Simulation summary

Formula & Space group & Theory & ΔH$_f$ [eV/atom] & observed \\
\hline
TiFe & Pm-3m & r²SCAN+D3 & -0.26 & formation enthalpy = -0.2332 eV/atom (298 K, solution calorimetry in liquid Al) \\
rock salt ytterbium monoselenide & Fm$\bar{3}$m, no. 225 & r²SCAN, corrected for spin-orbit coupling & -2.24 & formation enthalpy = -443.9 kJ/mol, or -2.3 eV/atom (298 K, mean of second and third law, EuSe thermal functions used, Knudsen weight loss) \\
fluorite ceria & - & HSE06+D3 & -3.59 & formation enthalpy = -1089.4 kJ/mol (298 K) \\
RbAuI$_3$ & C2/m, no. 12 & MS2 & -0.69 & - \\
lanthanum copper oxysulfide & P4/nmm, no. 129 & PBE+D3 & -2.10 & - \\
Sr(OH)2 & Pnma & vdW-DF3-opt2 & -1.96 & formation enthalpy = -959.4 kJ/mol (298 K) \\
trinickel silicide & Pm$\bar{3}$m, no. 221 & revPBE+D3 & -0.58 & formation enthalpy = -35.5 kcal/mol, or -0.385 eV/atom (β', cubic) \\
K$_2$Sn$_2$S$_5$ & C2/c, no. 15 & vdW-DF-cx & -0.82 & - \\
rhombohedral Bi2Te3 & R-3m & r²SCANh & -0.27 & formation enthalpy = -79.21 kJ/mol, or -0.1642 eV/atom (powder, 298 K, EMF of concentration cells) \\
3R-indium monoselenide & - & PET-OMat (a learned potential that was trained on PBE), at its own relaxed structure and not DFT's & -0.53 & formation enthalpy = -118 kJ/mol, or -0.6114 eV/atom (powder, 298 K, standard enthalpy from Barin's thermochemical tables) \\
zinc blende gallium arsenide & - & LDA & -0.32 & formation enthalpy = -74.1 kJ/mol (zincblende, 298.15 K) \\
Hf$_3$Ge$_2$ & P4/mbm, no. 127 & SCAN & -0.76 & - \\
Cs$_3$Bi$_2$I$_6$Cl$_3$ & P$\bar{3}$m1, no. 164 & r²SCAN0 & -1.33 & - \\
NaFeO2 & Pna21 & vdW-DF3-opt2 & -1.65 & formation enthalpy = -698.3 kJ/mol (orthorhombic, 298 K) \\
spherocobaltite (cobalt carbonate) & - & r²SCAN0 & -1.73 & formation enthalpy = -713 kJ/mol (298 K) \\
Hg$_7$InS$_6$Cl$_5$ & P$\bar{1}$, no. 2 & PBE+D3 & -0.51 & - \\
C40 CrSi2 & P6222 & GGA-PBEsol & -0.47 & formation enthalpy = -83.7 kJ/mol (298 K, Knudsen effusion mass spectrometry) \\
scandium chloride & R$\bar{3}$, no. 148 & PET-OMat (a learned potential that was trained on PBE), at its own relaxed structure and not DFT's & -2.12 & formation enthalpy = -2.397 eV/atom (298 K) \\
baryte (barium sulfate) & - & HSE06+D3 & -2.46 & formation enthalpy = -1473.2 kJ/mol (298 K) \\
hexagonal niobium diboride & - & r²SCAN0 & -0.82 & formation enthalpy = -251 kJ/mol, or -0.8671 eV/atom (298 K) \\
chalcopyrite silver gallium sulfide & I$\bar{4}$2d, no. 122 & HSEsol & -0.64 & formation enthalpy = -302.8 kJ/mol (298 K, EMF) \\
RbSc(SeO3)2 & P63mc & r²SCAN0 & -1.90 & - \\
CuSe$_3$Br & Pmna, no. 53 & BEEF-vdW & -0.15 & - \\
β-potassium chromate & - & PBE+D3 & -2.08 & formation enthalpy = -1382.8 kJ/mol (298 K) \\